[vdW-DF-C09] Co₂GaGe₂ (space group P3̄m1, no. 164): volume = 13.7 Å³/atom
[r²SCAN] BaZnGa₂Al (space group I4̄m2, no. 119), +2% uniaxial strain parallel to [001]: lattice parameter a = 4.425 Å, unit-cell parameter c = 11.37 Å, density = 5.507 g/cm^3, average nearest-neighbour interatomic distance = 2.812 Å, shortest Al nearest-neighbour distance = 2.662 Å, distance from aluminum to the furthest atom in its first coordination sphere = 2.662 Å
[HSEsol] SiS₂ (space group P4₂/mnm, no. 136): calculated band gap Eg = 0.80 eV
[HSE06] Ba2SrNa (space group F-43m): volume = 58.9 Å³/atom
[r2SCAN+rVV10] MnTa₂O₆ (space group C2/m, no. 12): formation energy from the elements = -2.87 eV atom⁻¹
[PBEsol] ordered InZr₀.₅Ti₀.₅ (space group P4mm, no. 99): formation energy from the elements = -0.08 eV atom⁻¹
[r²SCAN] ordered InAs₀.₂Sb₀.₈ (space group I4̄m2, no. 119): volume = 33.9 Å³/atom
[r2SCAN+D3(BJ)] HfTi2Te6 (space group P-31m), -3% biaxial strain in the (0001) plane: volume = 27.4 Å³/atom
[SevenNet-l3i5 (machine-learned potential)] Rb₂TeO₂F₄ (space group I4/m, no. 87), -1.6% uniaxial strain parallel to [001]: volume = 20.7 Å³/atom
[HSE06] Na2MnSnI6 (space group R3) (remark: without LO-TO splitting): highest-frequency Γ mode without LO–TO splitting = 143 1/cm
[HSE06] Pb2Sn2HgS5 (space group Cm): volume = 26.0 Å³/atom
[LDA] SrAg₅ (space group F4̄3m, no. 216), under 1.5 GPa pressure: volume = 19.0 Å³/atom; vs experiment: SrAg5 (P6/mmm) at ambient pressure: volume = 21.47 Å³/atom (diffraction)
[rev-vdW-DF2] Pd₂AuIn (space group P4/mmm, no. 123): formation energy from the elements = -0.43 eV atom⁻¹
[MACE-MPA-0 (machine-learned potential)] Cd2HgZnS4 (space group P3m1): Hill-averaged shear modulus GH = 16.88 GPa, Hill Young's modulus EH = 45.73 GPa, C11 = 74.43 GPa, C12 = 42.73 GPa, C13 = 36.08 GPa, C33 = 95.00 GPa
[r²SCAN] TiIrAl₄ (space group Cmmm, no. 65): calculated band gap Eg = 0.00 eV
[r²SCAN] Zr4InSnN2 (space group P-6m2): mean density of states in a window of roughly ±0.2 eV centred on EF = 0.439 states/eV per atom
[r²SCAN] Cs₂BeO₂ (space group I4/mmm, no. 139): lowest ω_opt(Γ) (< 0 if imaginary) = 49.86 1/cm
[PBEsol] AgMgCuSe2 (space group P2/c): formation energy from the elements = -0.42 eV atom⁻¹
[r2SCAN+rVV10] Ti₁₀CdIn (space group C2/m, no. 12), -2% uniaxial strain parallel to [100]: mean density of states in a window of roughly ±0.4 eV centred on EF = 1.222 states/eV per atom
[HSE06+BSE] SrPbS₂O₈ (space group P3̄m1, no. 164), lattice fixed to that of SrCaS₂O₈: binding energy Eb of the lowest-energy direct exciton = 1.151 eV, energy of the lowest optically active exciton = 4.730 eV, index of refraction n at a wavelength of 589 nm accounting for electron-hole attraction = 1.845
[MACE-MPA-0 (machine-learned potential)] AlSb (space group P6₃/mmc, no. 194), +2% (0001) biaxial strain, out-of-plane dimension fixed: lowest ω_opt(Γ) (< 0 if imaginary) = 71.31 1/cm
[r2SCAN+rVV10] CaPd2PSb (space group I4mm): mean density of states in a window of roughly ±0.2 eV centred on EF = 0.356 states/eV per atom
[PBEsol] Ca₂ZnO₂I₂ (space group C2/m, no. 12): formation energy from the elements = -2.08 eV atom⁻¹
[TASK] Ti2SnS2Se4 (space group P3m1): calculated band gap Eg = 0.18 eV